Q: What does PET-OMAD-S (machine-learned potential) give for trigonal TiSi₂NbC₄ in P3m1, #156 (-1.6% (0001) biaxial strain)?
A: The energy relative to the unstrained cell is 7.076 meV/atom and the mean in-plane stress, positive in tension is -5.979 GPa.

Task: estimate the DFT-PBE result for monoclinic InGaAs₂ in Cm, #8.
Answer: volume 26.7 Å³/atom

Task: estimate the DFT-PBE result for monoclinic GaAlAsP in Pm, #6 (uniaxial [010] strain of -4.5%, laterally clamped).
Answer: mean electron effective mass 0.30 m_e

Q: What does DFT-r2SCAN give for monoclinic WMoO₆ in Pm, #6 (+3% (001) biaxial strain)?
A: The theoretical band gap is 2.14 eV.

Task: estimate the HSE06@PBE result for cubic barium zirconium oxide in Pm3̄m, #221 (+1.6% (110) biaxial strain).
Answer: theoretical smallest direct gap 5.030 eV
Experiment gives unstrained BaZrO3 (cubic perovskite, Pm-3m) a smallest direct gap of 4.86 eV (UV-visible transmittance).

Task: estimate the WC result for CdZn3SSe3 in R3m.
Answer: formation energy -0.66 eV/atom

Task: estimate the r²SCAN+D3(BJ) result for InAl3P2As2 in P3m1 (on the lattice of GaAl3P2As2).
Answer: mean electron effective mass 0.36 m_e

Task: estimate the PET-OMAD-S (machine-learned potential) result for orthorhombic Nb₄AsP₃ in Fdd2, #43.
Answer: shear modulus (Hill average) 89.16 GPa, Young's modulus (Hill average) 228.1 GPa, highest zone-centre vibration of the computed cell 382.4 cm⁻¹ and energy relative to the Pmm2 order 4.815 meV/atom

Task: estimate the DFT-PBEsol result for hexagonal zirconium(III) nitride in P6₃/mmc, #194.
Answer: elastic constant C33 550.0 GPa, elastic constant C44 86.59 GPa, Poisson's ratio (Hill average) 0.278, longitudinal speed of sound in a polycrystal 7.634 km/s, transverse speed of sound in a polycrystal 4.234 km/s and elastic Debye temperature 608.6 K
Measurements on ZrN (Fm-3m) find a Poisson's ratio of 0.25 and a Debye temperature of 515 K (calorimetric).

Q: What does DFT-HSE06 give for trigonal Ge₅Si₇ in P3m1, #156?
A: The theoretical smallest direct gap is 1.395 eV.

Q: What does RPBE give for Rh2NiCu2Al5 in C2/m (+1.6% uniaxial strain along [010], other dimensions held)?
A: The density of states within about 0.2 eV of the Fermi level is 0.338 states/eV per atom, the energy relative to the unstrained cell is 2.782 meV/atom and the uniaxial stress, positive in tension is 3.754 GPa.

Task: estimate the DFT-PBEsol result for cubic sodium bromide in Pm3̄m, #221 (keeping the NaCl lattice).
Answer: mean electron effective mass 0.27 m_e

Task: estimate the PBE+D4 result for CuCd2ZnO4 in Pm.
Answer: theoretical band gap 0.00 eV

Q: What does DFT-PBEsol give for orthorhombic InGa₂N₃ in Cmc2₁, #36 (-1% uniaxial strain parallel to [100])?
A: The volume is 12.5 Å³/atom.

Q: What does PBE0@PBE give for hexagonal boron nitride in P6̄m2, #187 (P6̄m2 before relaxation)?
A: The theoretical band gap is 6.36 eV.
In the lab, it shows an optical gap of 6.04 eV (deep-UV cryogenic micro-photoluminescence of the exciton).

Task: estimate the DFT (LDA) result for a freestanding sheet of PtZrTiS₆.
Answer: electron affinity 5.53 eV

Task: estimate the SCAN result for cubic TaGe in F4̄3m, #216 (under 4 GPa pressure).
Answer: theoretical band gap 0.00 eV

Task: estimate the DFT-PBE result for trigonal Ti₃Ta₃Al₂C₄ in P3̄m1, #164.
Answer: lattice constant a 3.097 Å, lattice constant c 18.93 Å, density 8.329 g/cm³, mean distance to the nearest neighbour 2.271 Å, shortest distance from Ta to its first shell of neighbours 2.179 Å and longest distance from Ta to its first shell of neighbours 2.226 Å

Q: What does DFT-PBEsol give for orthorhombic ZnNi₂O₄ in Imma, #74 (-1.5% uniaxial strain parallel to [100])?
A: The lattice constant a is 5.631 Å, the lattice constant b is 5.759 Å, the lattice constant c is 8.360 Å, the density is 6.047 g/cm³, the mean distance to the nearest neighbour is 1.916 Å and the shortest distance from O to its first shell of neighbours is 1.903 Å.

Task: estimate the rev-vdW-DF2 result for a freestanding sheet of GeSb₂S₄ (remark: doubtful).
Answer: electron affinity 6.10 eV

Q: What does PET-OMat-S (machine-learned potential) give for NbTaSi2 in P4/mmm (remark: without LO-TO splitting)?
A: The highest zone-center phonon frequency is 359 cm-1.

Q: What does DFT-PBE give for monoclinic SnGeSi₂O₈ in C2, #5 (under biaxial strain of +2.4% in the (100) plane, other dimensions fixed)?
A: The hole mass (harmonic mean over directions) is 3.760 m_e, the energy relative to the unstrained cell is 1.544 meV/atom and the mean in-plane stress, positive in tension is 0.950 GPa.

Task: estimate the DFT-PBE result for monoclinic Cd₃In₂GeO₈ in Cm, #8 (under biaxial strain of +2.25% in the (001) plane, other dimensions fixed) (remark: doubtful).
Answer: energy relative to the unstrained cell 9.631 meV/atom

Task: estimate the DFT (LDA) result for tetragonal Li₂PdH₄ in I4/mmm, #139.
Answer: hole mass (harmonic mean over directions) 1.109 m_e

Q: What does DFT-PBEsol give for CsCl-type rubidium bromide in Pm3̄m, #221 (uniaxial [110] strain of +2.25%, laterally clamped)?
A: The hole mass (harmonic mean over directions) is 1.119 m_e, the energy relative to the unstrained cell is 1.209 meV/atom and the uniaxial stress, positive in tension is 0.606 GPa.

Q: What does DFT-PBE give for hexagonal La₄MgOS₆ in P6₃mc, #186 (+2% uniaxial strain parallel to [0001]) (remark: doubtful: the k-points may have missed a band edge, or a crossing of bands)?
A: The mean electron effective mass is 3.06 m_e.

Q: What does DFT-PBE give for tetragonal GaGe in I4̄m2, #119?
A: The theoretical band gap is 0.00 eV.

Q: What does DFT-PBE give for cubic titanium(III) nitride in Fm3̄m, #225 (keeping the HfN lattice)?
A: The elastic constant C44 is 127.3 GPa, the Poisson's ratio (Hill average) is 0.156, the longitudinal speed of sound in a polycrystal is 7.172 km/s, the transverse speed of sound in a polycrystal is 4.578 km/s and the elastic Debye temperature is 659.6 K.
In the lab, unstrained TiN (cubic, Fm-3m) shows a Poisson's ratio of 0.19. In the lab, unstrained TiN (rock-salt (B1), Fm-3m) shows a Debye temperature of 636 K.

Task: estimate the PBE+D3(BJ) result for NbReS2Se2 in P3m1.
Answer: volume 19.0 Å³/atom

Task: estimate the DFT-r2SCAN result for 4H-carborundum in P6₃mc, #186 (under biaxial strain of +2% in the (112̄0) plane, other dimensions fixed).
Answer: hole mass (harmonic mean over directions) 0.608 m_e
Experimentally, unstrained SiC (4H, P63mc) has a hole mass of 1 m_e (density-of-states).

Task: estimate the MACE-MPA-0 (machine-learned potential) result for orthorhombic Cs₂HgS₂ in Pbam, #55 (-2.4% (010) biaxial strain).
Answer: energy relative to the unstrained cell 2.909 meV/atom and mean in-plane stress, positive in tension -0.495 GPa

Q: What does DFT (LDA) give for rhombohedral indium(II) sulfide in R3m, #160 (keeping the InSe lattice)?
A: The theoretical smallest direct gap is 0.264 eV.
Measurements on unstrained InS (Pnnm) find a smallest direct gap of 2.44 eV (single crystal, 300 K, optical measurements).